Computed values

Formula; Symmetry; Case; Theory; Remark; Result; lab value
Cu2CdSnSTe3; Cm; at 2 GPa; HSE06; -; volume 27 Å³/atom; -
Sr₄Mg₂Sb₃As; Cm, #8; -; PBEsol; without LO-TO splitting; highest-frequency Γ mode without LO–TO splitting 259 cm^-1; -
Hg2SnSiSb4; I-4; -; LDA; -; incompressibility 51 GPa; -
Ta₈Al intermetallic; I4/mmm, #139; (001) in-plane biaxial strain of -0.5%; PET-OMAD-S (machine-learned potential); -; volume 17 Å³/atom; -
Zn₂SeTe; P3m1, #156; pressurized to 0.5 GPa; PBEsol; without LO-TO splitting; highest-frequency Γ mode without LO–TO splitting 233 cm^-1; -
Rb₂PbCd₂Se₄ (rubidium lead cadmium selenide); C2/m, #12; -; r²SCAN+rVV10; -; ΔHf -1.0 eV atom⁻¹; -
In₃AlAs₄ (indium aluminum arsenide); P3m1, #156; (0001) in-plane biaxial strain of -0.75%; HSE06; -; "unit cell dimension a 4.202 Å; lattice constant c 13.98 Å; density 5.213 g/cm^3; avg. NN distance rNN 2.562 Å; distance from arsenic to the closest atom in its first coordination shell 2.464 Å; longest center-to-vertex distance in the As coordination polyhedron 2.653 Å"; -
TaWRu intermetallic; Amm2, #38; -; WC; -; calculated band-gap energy 0.0 eV; -
cubic BaF2; Fm-3m; -1.6% biaxial strain in the (110) plane; PBEsol; -; calculated minimum direct energy gap 6.890 eV; unstrained BaF2 (Fm-3m): smallest direct gap 11.0 eV (far-UV reflectance)
Bi3SbSe2Te4; R3m; -1.5% uniaxial strain along [1-100]; HSE06+D3(BJ); -; calculated band-gap energy 0.6 eV; -
NS; P2₁/c, #14; -; PET-OMat-S+D3(BJ) (machine-learned potential); -; volume 17 Å³/atom; -
Ga₂PN; P4/mmm, #123; -; r2SCAN; -; volume 13 Å³/atom; -
WMo₇ intermetallic; Cmmm, #65; -; HSE06; -; calculated band-gap energy 0.0 eV; -
InGaAlAs₃ (indium gallium aluminum arsenide); P3m1, #156; -; N12; -; volume 24 Å³/atom; -
Cu2MnSbS4; I-42m; -; HSE06; -; volume 21 Å³/atom; -
Zr4PdAg3; P4/mmm; -; MS2; -; calculated band-gap energy 0.0 eV; -
V₄SnN₂Se; P6̄m2, #187; -; PBEsol; -; magnetic moment 0.1 μB per atom; -
Ni2B; I4/mcm; -2% biaxial strain in the (001) plane; PET-MAD-S 1.6 (machine-learned potential); -; volume 8 Å³/atom; unstrained Ni2B (I4/mcm): volume 8.82 Å³/atom (diffraction)
MgTiN₂ (magnesium titanium nitride); R3̄m, #166; -; PBEsol; -; volume 10 Å³/atom; -
cubic TiS₂; Fd3̄m, #227; shear strain of +2.25% between the [110] and [001] directions; r2SCAN; -; lowest optical-branch frequency at the BZ center (negative for an imaginary mode) -59.75 cm^-1; -
BaPt intermetallic; R3̄m, #166; -; r2SCAN; doubtful; "lowest optical-branch frequency at the BZ center (negative for an imaginary mode) 56.08 cm^-1; 300 K lattice-scattering resistivity in the basal plane 53.73 micro-ohm cm; 300 K lattice-scattering resistivity along c 34.09 micro-ohm cm; λe-ph 1.060; electronic mean free path at T = 300 K 16.55 nm"; -
Sc₃Rh₂ intermetallic; P3̄m1, #164; -; SCAN; doubtful: it includes the strain energy of another functional's geometry; ΔHf -0.9 eV atom⁻¹; -
SnSe₂ (tin selenide); P2₁, #4; -; PBEsol; -; calculated minimum direct energy gap 0.880 eV; SnSe2 (CdI2 type, P-3m1): smallest direct gap 1.97 eV (single crystal, 77 K, allowed direct transitions, optical absorption edge)
LiGeNO; Pmmn, #59; -; SCAN+rVV10; doubtful: the cell isn't fully relaxed; orientationally averaged effective hole mass (harmonic average) 0.755 m₀; -